## rhombohedral Sc3GaO6 (R3, #146)
HSE06 results
calculated smallest direct gap: 6.279 eV
median energy of the optical transitions: 9.943 eV

## AgH4WNO4 (I-4)
r2SCAN+D3(BJ) results
formation energy: -1.06 eV/atom

## tetragonal MnFe4Co2Pd (I4/mmm, #139)
PBEsol results
magnetic moment: 2.17 μB/atom

## tetragonal Nb7Sn (I4/mmm, #139), (110) in-plane biaxial strain of +2.4%
GFN1-xTB (tight binding) results
energy relative to the unstrained cell: 6.325 meV/atom
mean in-plane stress, positive in tension: 2.219 GPa

## orthorhombic WIr2Co (Amm2, #38)
MACE-MPA-0 (machine-learned potential) results
elastic Debye temperature: 437.9 K

## cubic CoIn2 (Fm-3m, #225)
HSE06 results
remark: doubtful: a missing or small moment may come from starting with too little spin, or none
elastic constant C44: 40.56 GPa

## monoclinic CaNb2O6 (C2/m, #12)
PBEsol results
bulk modulus: 100 GPa

## cubic Cu3SbS4 (P-43m, #215)
SOGGA results
density of states within about 0.2 eV of the Fermi level: 0.238 states/eV per atom

## tetragonal MgCu2HfTe4 (I-42m, #121)
HSE06 results
remark: doubtful
hole mass (harmonic mean over directions): 0.553 m_e

## tetragonal urea (CH4N2O), at 4 GPa
G0W0+BSE results
binding energy of the lowest direct exciton: 2.166 eV
energy of the lowest bright exciton: 7.191 eV
refractive index at 589 nm with excitons: 1.672
experiment: CH4N2O (P-421m) at ambient pressure: refractive index 1.603 (at 589 nm, along c, mineralogical optical data)

## Hf3C2Sb (P63/mmc), +0.75% biaxial strain in the (0001) plane
AM05 results
density of states within about 0.4 eV of the Fermi level: 0.342 states/eV per atom

## tetragonal Ba2IrCuO6 (I4/m, #87)
r2SCAN results
remark: doubtful
magnetic moment: 0.28 μB/atom

## tetragonal Ni6IrCo (P4/mmm, #123)
PBEsol+DMFT results
largest lasting moment of a d shell in the paramagnet: 1.468 μB
largest instantaneous moment of a d shell: 1.806 μB
mass enhancement of the quasiparticles: 2.578

## orthorhombic CdHg2S2Se (Cmc21, #36), at 4.5 GPa
HSE06 results
volume: 25.2 Å³/atom

## B1 ZnO, uniaxially strained by -1.5% along [111]
r2SCAN results
energy relative to the unstrained cell: 1.669 meV/atom
uniaxial stress, positive in tension: -3.647 GPa

## trigonal Sr3PbTi2O9 (P-3m1, #164)
r2SCAN results
volume: 13.0 Å³/atom

## trigonal TaNbVN3 (P3m1, #156), under biaxial strain of +1.5% in the (0001) plane, other dimensions fixed
r2SCAN results
mean distance to the nearest neighbour: 2.182 Å
shortest distance from N to its first shell of neighbours: 2.136 Å
longest distance from N to its first shell of neighbours: 2.238 Å

## MnFe6Ge (P-6m2), +2.4% uniaxial strain along [11-20]
HSE06 results
remark: doubtful: the cells may differ in a second way, such as a distortion that only some of them made, so their differences needn't come from the stated change
density of states within about 0.2 eV of the Fermi level: 0.305 states/eV per atom

## trigonal Al6N2P3As (P3m1, #156), (0001) in-plane biaxial strain of -1%
LDA results
energy relative to the unstrained cell: 2.156 meV/atom
mean in-plane stress, positive in tension: -2.029 GPa

## hexagonal Ca2AgAuAs2 (P-6m2, #187)
r2SCAN-L results
calculated band gap: 0.00 eV

## monoclinic SrLi2Y3S6 (C2/m, #12)
r2SCAN results
elastic Debye temperature: 380.1 K

## scheelite ZrGeO4, (001) in-plane biaxial strain of -0.5%
HSE06 results
calculated band gap: 5.90 eV

## rhombohedral CoMn2TiO6 (R3, #146)
r2SCAN results
remark: without LO-TO splitting
highest zone-center phonon: 663 cm-1

## tetragonal K3NiO2 (P42/mnm, #136), (110) in-plane biaxial strain of -3%
PBEsol results
lattice constant a: 5.971 Å
lattice constant c: 6.699 Å
density: 2.895 g/cm³
mean distance to the nearest neighbour: 2.181 Å
shortest distance from O to its first shell of neighbours: 1.725 Å
longest distance from O to its first shell of neighbours: 1.752 Å